Computed values

1. CdSn5S6 [Pm], (010)-plane biaxial strain: -0.75%: rVV10 V/N 24.8 Å³/atom
2. HfVO4 [R-3m]: SevenNet-0 (machine-learned potential) minimum optical phonon frequency ω_min at the Γ point (imaginary modes negative) 115.7 cm⁻¹
3. CuInAl [Amm2], uniaxial [100] strain of +1.5%, laterally clamped: PBEsol average DOS within approximately ±0.4 eV of the Fermi level 0.346 states/eV per atom
4. GaP [P6_3mc], at the lattice parameters of InP: HSE03 calculated VBM–CBM gap 0.38 eV; vs experiment: unstrained GaP (F-43m): band gap = 2.26 eV (approximate)
5. MoS2, sheet: r2SCAN CBM depth below vacuum 4.24 eV
6. Ca4FeVO8 [Cmmm]: PBE+U largest local magnetic moment (spin contribution) 4.260 μ_B
7. Ga2AlSbAs2 [P3m1]: r2SCAN formation energy per atom -0.36 eV/atom
8. TaMoC2 [P-3m1], on the lattice of TaNbC2: PBE average DOS within approximately ±0.2 eV of the Fermi level 0.620 states/eV per atom, Fermi velocity averaged over the Fermi surface 3.338 10⁵ m/s, direction-averaged Drude plasma frequency 4.415 eV, ħω_p,ab 4.001 eV, c-axis Drude plasma frequency 5.143 eV, directionally averaged resistivity–mean free path product 10.37 10⁻¹⁶ Ω m²
9. PtSi [Pm-3m]: PBE V/N 14.6 Å³/atom; vs experiment: PtSi (Pnma): volume = 14.79 Å³/atom (diffraction)
10. MnFePdNi [P4mm], +3.38% shear deformation between [100] and [001]: PBEsol mean NN distance 2.495 Å, distance from nickel to the closest atom in its first coordination shell 2.445 Å, longest Ni bond length in the first coordination shell 2.670 Å
11. AlB3P4 [Imm2]: r2SCAN (remark: doubtful: the gap is so narrow that the bands may be crossed or inverted) calculated lowest direct band-gap energy E_dir 0.473 eV
12. PtCoNi2Si4 [Pm], uniaxially strained by +1.6% along [010]: PBEsol V/N 12.5 Å³/atom
13. rh-In2O3, +4.5% shear deformation between [1-100] and [0001]: r2SCAN+D3(BJ) energy relative to the unstrained structure 5.321 meV per atom, tangential stress 2.964 GPa
14. YAlN2 [P4/mmm]: MACE-MPA-0 (machine-learned potential) V/N 12.3 Å³/atom
15. KInOSe [Pmm2], uniaxially strained by -1.2% along [100]: LDA calculated VBM–CBM gap 0.00 eV
16. YHg [Pm-3m]: WC V/N 24.7 Å³/atom; vs experiment: volume = 24.92 Å³/atom (diffraction)
17. FeN [I4/mmm]: PBEsol density ρ 7.180 g/cc, mean NN distance 2.003 Å, cell parameter a 2.840 Å, c-axis lattice parameter 4.006 Å, mean distance between the iron site and the 6 closest atoms 2.006 Å
18. CSi5 [P-6m2], -0.5% biaxial strain in the (0001) plane: revTPSS average DOS within approximately ±0.4 eV of the Fermi level 0.137 states/eV per atom
19. TiCoSi [P-62m], uniaxially strained by +2% along [1-100]: PET-OMat-S (machine-learned potential) energy relative to the unstrained structure 3.229 meV per atom, uniaxial stress σ (positive in tension) 3.965 GPa
20. SnO2 [P4_2/nmc]: PBE (remark: without LO-TO splitting) highest Γ-point phonon frequency 663 cm⁻¹; vs experiment: SnO2 (rutile, P42/mnm): highest zone-centre phonon = 782 cm⁻¹ (single crystal, B2g, Raman active)
21. Al4TeSeS2, sheet: PBEsol (remark: doubtful) ionization potential 5.29 eV
22. β-Ti3Au [Pm-3n]: EAM (force field) V/N 18.4 Å³/atom; vs experiment: volume = 16.54 Å³/atom (diffraction)
23. LiH [Fm-3m]: PBEsol calculated lowest direct band-gap energy E_dir 2.740 eV
24. FeCoPtNi [Pmmm]: r2SCAN average DOS within approximately ±0.2 eV of the Fermi level 0.477 states/eV per atom, Fermi velocity averaged over the Fermi surface 4.853 10⁵ m/s, DOS spin polarization near E_F -40.84 %, largest local magnetic moment (spin contribution) 3.165 μ_B
25. CoCrGe2 [P21], -3% uniaxial strain along [001]: PW91 calculated VBM–CBM gap 0.00 eV
26. CoPtSi2 [Pmc2_1], +1.12% shear deformation between [100] and [010]: r2SCAN average DOS within approximately ±0.2 eV of the Fermi level 0.195 states/eV per atom, energy relative to the unstrained structure 0.680 meV per atom, tangential stress 1.472 GPa
27. Ge4SSe3 [Pm]: GLLB-SC calculated VBM–CBM gap 1.44 eV; vs experiment: GeS0.25Se0.75 (alloy, Pnma): band gap = 1.27 eV (nanostructure, diffuse reflectance)
28. zinc-blende InSb: CHGNet 0.3.0+D3(BJ) (machine-learned potential) V/N 35.3 Å³/atom; vs experiment: volume = 33.98 Å³/atom (diffraction)
29. CoAgCuPd [P3m1], (0001)-plane biaxial strain: +0.8%: EAM (force field) V/N 15.7 Å³/atom
30. WRuSi [P-62m]: WC DOS at the Fermi level 1.125 states/eV per atom
31. HfZr3O8 [Amm2], -1.5% biaxial strain in the (001) plane: LDA calculated lowest direct band-gap energy E_dir 4.177 eV
32. AgFeC2O6 [R-3], uniaxially strained by -1% along [0001]: PET-OMat-S (machine-learned potential) (remark: not the ground state; without LO-TO splitting) highest Γ-point phonon frequency 1354 cm⁻¹